r²SCAN predicts that In₆SbO₁₂ (R3̄, rhombohedral) has a volume of 12.3 Å³ per atom.
r²SCAN+rVV10 gives Eu₂NI (R3̄m, rhombohedral) a volume of 24.3 Å³ per atom.
r²SCAN+rVV10 gives rhombohedral AgSbTe₂ a volume of 27.8 Å³ per atom. Experimentally, AgSbTe2 (P4/mmm) has a volume of 27.91 Å³/atom (293 K, diffraction).
r²SCAN gives Ca3Ta3NbN8 (R-3m) a volume of 12.6 Å³ per atom.